Computed values

hybrid DFT (HSE06) gives tetragonal Si2BAs (space group I-42d, no. 122) a theoretical least direct gap of 0.63 eV and a theoretical band gap with spin-orbit coupling of 0.58 eV.

Measurements on CdZn3O4 (alloy, P63mc) find a band gap of 2.46 eV (film, near-band-edge luminescence). hybrid DFT (HSE06) predicts that CdZn3O4 (space group Cmcm) has a theoretical least direct gap of 1.99 eV and a theoretical band gap with spin-orbit coupling of 1.99 eV.

hybrid DFT (HSE06) predicts that monoclinic lead niobate (PbNb2O6) (space group C2/c, no. 15) has a theoretical least direct gap of 3.96 eV and a theoretical band gap with spin-orbit coupling of 3.90 eV.

DFT (r2SCAN) gives hexagonal Li2WN2 (space group P63/mmc, no. 194) a theoretical least direct gap of 1.98 eV.

hybrid DFT (HSE06) gives orthorhombic WMoAs4Te4 (space group Pmma, no. 51) a theoretical least direct gap of 1.33 eV and a theoretical band gap with spin-orbit coupling of 0.99 eV.

hybrid DFT (HSE06) gives orthorhombic Cs2ZnTiS4 (space group Fddd, no. 70) a theoretical least direct gap of 3.50 eV and a theoretical band gap with spin-orbit coupling of 3.40 eV.

hybrid DFT (HSE06) gives orthorhombic Sb(BF4)F4 (space group Cmcm, no. 63) a theoretical least direct gap of 7.03 eV.

When GaTe0.5Se0.5 (alloy, monoclinic, C2/m) is measured, the band gap is 1.8 eV (nanostructure, photoluminescence). HSE06+D3 predicts that orthorhombic Ga2TeSe (space group Pmma, no. 51) has a theoretical least direct gap of 0.93 eV, a theoretical band gap with spin-orbit coupling of 0.85 eV, a density of 5.46 g/cm³ and an energy above competing phases of 19 meV/atom.

hybrid DFT (HSE06) predicts that LaAc3O3(O2)3 (space group R3c) has a theoretical least direct gap of 4.11 eV, a theoretical band gap with spin-orbit coupling of 4.07 eV, a density of 8.03 g/cm³ and an energy above competing phases of 295 meV/atom.

hybrid DFT (HSE06) predicts that orthorhombic Hf3Co2CuInSb2 (space group Imm2, no. 44) has a theoretical least direct gap of 0.88 eV and a theoretical band gap with spin-orbit coupling of 0.82 eV.

hybrid DFT (HSE06) predicts that SnH6C2P2O6 (space group R-3) has a theoretical least direct gap of 6.67 eV.

hybrid DFT (HSE06) gives rhombohedral Pr3RhTe4 (space group R3m, no. 160) (remark: 4f levels left out) a theoretical least direct gap of 0.58 eV and a theoretical band gap with spin-orbit coupling of 0.38 eV.